Simulation summary

r²SCAN+rVV10 run on K2LiCdBr5 (Cmc21) finished: Li–Br nearest-neighbor distance = 2.42 Å, Cd–Br nearest-neighbor distance = 2.68 Å, K–Br nearest-neighbor distance = 3.19 Å
r²SCAN+rVV10 run on MgTeCl6 (C2/m) finished: mh* along [101] = 0.64 mₑ, mh* along b = 3.6 mₑ, mh* along [10−1] = 11 mₑ
r2SCAN run on LaZnSbO (R-3m) finished: conduction-band effective mass = 0.73 mₑ
r²SCAN + spin-orbit coupling run on RbBaRhF6 (F-43m) finished: valence-band split-off energy = 0.23 eV, valence-band spin splitting = 0.00 meV, CB spin splitting = 0.00 meV
r²SCAN+U run on MoF3 (R-3c) finished: effective mass of conduction electrons within the a–b plane = 1.4 mₑ, electron effective mass along [001] = 1.2 mₑ
HSE06 run on CsKSnO3 (Cmcm) finished: computed lowest direct bandgap = 3.87 eV, computed energy gap including spin-orbit interaction = 3.81 eV, computed minimum vertical band gap in the presence of SOC = 3.87 eV
r²SCAN+U+rVV10 run on C12H24Ca2N6NiO24 (P-1) finished: local magnetic moment on Ni = 1.70 Bohr magnetons
r2SCAN run on YScPd (Pnma) finished: ε″ (interband, 0.5 eV) = 57, ε″ (interband, 0.75 eV) = 31, ε″ (interband, 1 eV) = 21, ε″ (interband, 1.25 eV) = 23, ε″ (interband, 1.5 eV) = 23, ε″ (interband, 2 eV) = 15
r2SCAN run on CaRhCuSi2 (I-4m2) finished: wavelength of the dip in reflectivity = 430 nm, reflectivity at the dip = 33 %
r²SCAN+rVV10 run on BaThTe4 (C2/m) finished: G-modulus = 22.6 GPa, Young modulus = 57.3 GPa, Poisson ratio (ν) = 0.27, density = 6.89 g cm⁻³, bulk modulus (K) = 40.1 GPa, universal anisotropy index A^U = 0.87
r2SCAN run on Ti4ZnGa11 (P4mm) finished: unscreened free-electron (Drude) plasma energy = 3.89 eV, lowest principal unscreened plasma frequency = 2.52 eV, lowest-energy plasmon = 15.17 eV, solar absorptance αs (opaque) = 44 %, visible transmittance T_vis at a film thickness of 10 nm = 14 %, spectral extent of optical hyperbolicity = 0.00 eV
HSE06 run on Na2ZnGeBr6 (R3) finished: computed lowest direct bandgap = 4.21 eV, computed energy gap including spin-orbit interaction = 4.11 eV
r2SCAN run on Sc3Se2 (R-3m) finished: mean atomic volume = 21.9 Å^3/atom
r2SCAN run on FeAu5 (P-62m) finished: ε″ (interband, 0.5 eV) = 58, ε″ (interband, 0.75 eV) = 34, ε″ (interband, 1 eV) = 26, ε″ (interband, 1.25 eV) = 18, ε″ (interband, 1.5 eV) = 16, ε″ (interband, 2 eV) = 13
r²SCAN+rVV10 run on KTlAgCl3 (P21/m) finished: occupation n_3p per K atom = 6.0, VBM-referenced center of mass of the occupied K 3p partial DOS = -11.75 eV, occupation n_6s per Tl atom = 1.9, VBM-referenced center of mass of the occupied Tl 6s partial DOS = -3.06 eV, occupation n_6p per Tl atom = 0.8, occupation n_4d per Ag atom = 9.9
r2SCAN run on Ta4C3 (C2/m) finished: ⟨V_Bader⟩(Ta) = 13.3 Å3, ⟨V_Bader⟩(C) = 11.0 Å3
r2SCAN run on IrAl3 (P63/mmc) finished: free-carrier plasma frequency = 3.45 eV, rms electron group velocity at EF = 5.52 ×10⁵ m/s, electrical resistivity times electron MFP = 27.6 ×10⁻¹⁶ Ω m², minimum plasma frequency = 3.36 eV, plasma frequency along the direction where it is highest = 3.60 eV, ρ × λ (best axis) = 19.7 ×10⁻¹⁶ Ω m²
r2SCAN run on Ba2Pd4Si3 (Cmce) finished: volume-normalised absorption cross-section of a small spherical particle in water over 400–700 nm = 21 μm²/μm³, volume-normalised absorption cross-section of a small spherical particle in water over 700–1350 nm = 6.4 μm²/μm³
r2SCAN run on Y12Fe6Sb (Im-3) finished: magnitude of the Fe spin magnetic moment with spin-orbit coupling = 2.22 Bohr magnetons, net spin magnetic moment including spin–orbit interaction = 9.03 μB per formula unit
HSE06 run on CrZrTaO6 (P42nm) finished: computed lowest direct bandgap = 4.20 eV, computed energy gap including spin-orbit interaction = 4.04 eV
r2SCAN run on Lu4PuN5 (I4/mmm) finished: Lu 5d PDOS at EF (states/eV/Lu atom) = 0.029, Lu 4f PDOS at EF (states/eV/Lu atom) = 0.001, Pu 6d PDOS at EF (states/eV/Pu atom) = 0.081, Pu 5f PDOS at EF (states/eV/Pu atom) = 0.21, N 2p PDOS at EF (states/eV/N atom) = 0.014
r²SCAN+rVV10 shifted to the HSE06 gap run on K2Pd3Te4 (Fmmm) finished: computed excess of the optical onset over the energy gap = 0.38 eV, direct absorption onset at α = 10 μm⁻¹ = 1.55 eV, optical absorption coefficient for vertical transitions at a wavelength of 589 nm = 34 per μm, ideal solar conversion efficiency of a 0.5 micron thick PV cell without phonon-assisted absorption = 14.7 %
r2SCAN run on ScHfNiCu (F-43m) finished: perceptual lightness L* = 68, colour parameter a* = -1, colour coordinate b* = -6, CIELAB chroma = 6
r²SCAN+rVV10 run on TlHgIBr2 (P21/m) finished: hole effective mass along the c axis = 0.55 mₑ, hole effective mass along a* = 4.3 mₑ, mh* along b = 6.2 mₑ
r2SCAN run on TiNbVMo (F-43m) finished: Ti 3d PDOS at EF (states/eV/Ti atom) = 0.68, Nb 4d PDOS at EF (states/eV/Nb atom) = 0.59, V 3d PDOS at EF (states/eV/V atom) = 0.79, Mo 4d PDOS at EF (states/eV/Mo atom) = 0.64
r2SCAN run on TiCo3B2 (P6/mmm) finished: total magnetic moment per atom = 0.00 μB/atom
r2SCAN run on BaPt2GeSb (P21/m) finished: real part ε1 of the complex permittivity for 633 nm light = -6.4, imaginary relative permittivity (2nk) at 633 nm = 12
r²SCAN+U run on Ba4Mn3AmO12 (R-3m) finished: ⟨V_Bader⟩(Ba) = 22.5 Å3, ⟨V_Bader⟩(Mn) = 6.6 Å3, ⟨V_Bader⟩(Am) = 14.7 Å3, ⟨V_Bader⟩(O) = 12.8 Å3
r2SCAN run on Rh4Zn5Ge (C2/m) finished: Rh 4d PDOS at EF (states/eV/Rh atom) = 0.36, Zn 3d PDOS at EF (states/eV/Zn atom) = 0.011, Ge 4s PDOS at EF (states/eV/Ge atom) = 0.051, Ge 4p PDOS at EF (states/eV/Ge atom) = 0.28
r2SCAN run on YCuMo2O8 (P1) finished: mean atomic volume = 12.7 Å^3/atom [experiment: YCuMo2O8 (Pbca): volume = 14.91 Å³/atom (diffraction)]
r2SCAN run on CoNiRh4Ga2 (P4/mmm) finished: ⟨V_Bader⟩(Co) = 10.3 Å3, ⟨V_Bader⟩(Ni) = 10.2 Å3, ⟨V_Bader⟩(Rh) = 15.7 Å3, ⟨V_Bader⟩(Ga) = 10.7 Å3
HSE06 run on C11H20Cl2GeN2 (Cc) finished: computed lowest direct bandgap = 4.55 eV, computed energy gap including spin-orbit interaction = 4.55 eV